HSE06 gives Ga replacing Ni (site 2 of 2) in monoclinic NiWO4 [C2/m] (1/4 substitution) a calculated widest DOS gap near the Fermi level EF of 3.718 eV, a calculated highest occupied to lowest unoccupied eigenvalue gap of 0.000 eV, a net magnetic moment of the simulation cell (spin only) of 5 Bohr magnetons and a largest local magnetic moment (spin contribution) of 1.733 Bohr magnetons. Measurements on NiWO4 (P2/c) find an optical gap of 3.0 eV (from a Tauc plot that assumes an indirect gap, at room temperature, by optical absorption, on a platelet of compacted powder).

r2SCAN+D3(BJ)+SOC gives the (0001) hexagonal Pt3Sn surface [P6_3/mmc] (9.2 Å slab) a calculated VBM–CBM gap of 0.00 eV.

PBEsol+DMFT predicts that Mn substituting for Si in Cr3Si [Pm-3n] (1 in 8) has a largest paramagnetic-state d-shell local moment at long times of 1.514 Bohr magnetons and a largest instantaneous d-electron local moment of 2.452 Bohr magnetons.

PBEsol gives TaMoRh3Co3 [P-6m2] a density of electronic states g(E) within roughly 0.4 eV on either side of the Fermi level of 0.860 states/eV per atom, an electron spin polarization in an energy window around EF of -1.05 % and a largest local magnetic moment (spin contribution) of 0.273 Bohr magnetons.

r²SCAN predicts that Zr replacing Hf in a sheet of HfS2 (1/16 substitution) has a unit-cell edge length a of 3.652 Å, a vertical distance between the top and bottom atoms of 2.870 Å, an avg. dopant–NN distance (6 neighbors) of 2.568 Å and a per-atom area change ΔA/A0 of 0.150 %.

HSE06 gives C replacing P in orthorhombic ZnSnPSb [I2_12_12_1] (1/8 substitution) a calculated widest DOS gap near the Fermi level EF of 0.266 eV and a calculated highest occupied to lowest unoccupied eigenvalue gap of 0.000 eV.

MACE-MPA-0 (machine-learned potential) predicts that a neutral Rb interstitial in trigonal RbNaTeBr6 [P312] (relative to the pure elements, supercell of 27 atoms) has a formation enthalpy of -2.81 eV.

HSE06 predicts that a neutral missing Ti atom (site 1 of 2) in rhombohedral Ti3CoS6 [R-3] (30 atoms per supercell) (remark: doubtful) has an electron spin polarization in an energy window around EF of 34.75 % and a net magnetic moment of the simulation cell (spin only) of 3.818 Bohr magnetons.

r²SCAN predicts that a neutral Ca vacancy in Ca2IrO4 [Cmmm] (28-atom cell) has an avg. 1NN radial relaxation around the defect (+ outward, − inward) of 0.123 Å and a maximum host-atom displacement of 0.218 Å.

PBEsol gives cubic Sr2FeTaO6 [Fm-3m] (remark: not the ground state; doubtful: the moment doesn't fit the electron count, so bands are partly filled on this k-mesh) a density of electronic states g(E) within roughly 0.4 eV on either side of the Fermi level of 0.199 states/eV per atom, an electron spin polarization in an energy window around EF of -2.21 % and a largest local magnetic moment (spin contribution) of 3.807 Bohr magnetons.

HSEsol predicts that Ge replacing Sn in cubic perovskite BaSnO3 (1/8 substitution) has a calculated widest DOS gap near the Fermi level EF of 2.171 eV and a calculated highest occupied to lowest unoccupied eigenvalue gap of 2.171 eV. In the lab, undoped BaSnO3 (perovskite, Pm-3m) shows a band gap of 3.1 eV.

HSE12s predicts that the (101) tetragonal Sr2Pd surface [I4/mcm] (5.1 Å slab) has a vacuum work function of 2.45 eV.

r²SCAN predicts that neutral H at an interstitial site in hexagonal ScRu6P4 [P-6m2] (relative to the pure elements, supercell of 33 atoms) has a formation enthalpy of 0.42 eV.

r²SCAN gives Hg replacing In in tetragonal Au5In [P4/mmm] (1/4 substitution) a substitution energy of 0.71 eV.

PBEsol gives a neutral Sc vacancy in ScNiAl [P31m] (27-atom cell) a density of electronic states g(E) within roughly 0.4 eV on either side of the Fermi level of 0.695 states/eV per atom.

PBEsol predicts that the (110) tetragonal TiTe4 surface [P4/mcc] (9.1 Å slab) has a surface formation energy of 0.22 J/m².